Computed values

Ca5Mg2Ga in Pbam by r²SCAN => formation energy from the elements -0.2 eV/atom
Sr$_2$InSi$_2$ in Cmmm by r²SCAN => formation energy from the elements -0.5 eV/atom
Sc$_7$Au$_2$Se$_2$ in Imm2 by r²SCAN => formation energy from the elements -1.0 eV/atom
K$_3$CrRh$_2$Se$_6$ in C2/m by r²SCAN => formation energy from the elements -0.9 eV/atom
Sc$_2$GaAlC in P4/mmm by r²SCAN => formation energy from the elements -0.6 eV/atom
Li3Ni2(CO3)4 in P1 by r²SCAN+U => formation energy from the elements -1.6 eV/atom
C$_6$H$_7$NO$_3$ in P2$_1$/m by r²SCAN+rVV10 => formation energy from the elements -0.3 eV/atom
La2HAsO in I-4m2 by r²SCAN => formation energy from the elements -2.1 eV/atom
CaGeO$_3$ (calcium metagermanate) in P$\bar{1}$ by r²SCAN => formation energy from the elements -2.5 eV/atom; vs lab value: formation enthalpy -1280 kJ/mol, or -2.66 eV/atom (298 K, thermochemical tables)
Rb$_2$(H$_6$TeO$_6$)(SO$_4$) in P2$_1$/c by r²SCAN => formation energy from the elements -1.4 eV/atom
Sc4O in Pm-3m by r²SCAN => formation energy from the elements -1.2 eV/atom
type K europium disilicate by r²SCAN => formation energy from the elements -3.2 eV/atom
SrHfF$_6$ in Fm$\bar{3}$m by r²SCAN => formation energy from the elements -4.1 eV/atom
SrMg$_2$IrGa in P4/mmm by r²SCAN => formation energy from the elements -0.4 eV/atom
Y3GaN2 in P63/mmc by r²SCAN => formation energy from the elements -1.4 eV/atom
NbMnAl$_2$ in P4/mmm by r²SCAN => formation energy from the elements -0.3 eV/atom
La$_4$CuAl$_3$ in P4/mmm by r²SCAN => formation energy from the elements -0.3 eV/atom
Th$_3$PuO$_8$ in R$\bar{3}$m by r²SCAN+U => formation energy from the elements -4.1 eV/atom
BaRh$_2$Sn$_2$ in Fddd by r²SCAN => formation energy from the elements -0.6 eV/atom
C5H6AgN3O3 in P1 by r²SCAN+rVV10 => formation energy from the elements -0.1 eV/atom
CsRbCdCl4 in I4mm by r²SCAN+rVV10 => formation energy from the elements -2.0 eV/atom
BaAgBiSe3 in P21/m by r²SCAN+rVV10 => formation energy from the elements -1.0 eV/atom
V$_3$Cr$_3$Ga$_2$ in R32 by r²SCAN => formation energy from the elements -0.1 eV/atom
U2Pu3NbN6 in C2/m by r²SCAN => formation energy from the elements -1.6 eV/atom
Hg$_2$NiPoO$_6$ in R$\bar{3}$ by r²SCAN+U => formation energy from the elements -0.7 eV/atom
InSn$_5$Se$_6$ in C2/m by r²SCAN+rVV10 => formation energy from the elements -0.4 eV/atom
Cu6Au8Ga in R-3 by r²SCAN => formation energy from the elements 0.0 eV/atom
Rb$_5$CuP$_2$ in R$\bar{3}$m by r²SCAN+rVV10 => formation energy from the elements -0.4 eV/atom
La$_3$RhSn$_2$ in Pnma by r²SCAN => formation energy from the elements -0.9 eV/atom
Co5Ga in C2/m by r²SCAN => formation energy from the elements 0.0 eV/atom
K$_2$PuF$_7$ in C2/c by r²SCAN => formation energy from the elements -3.3 eV/atom
Y3PSe2 in Immm by r²SCAN => formation energy from the elements -2.0 eV/atom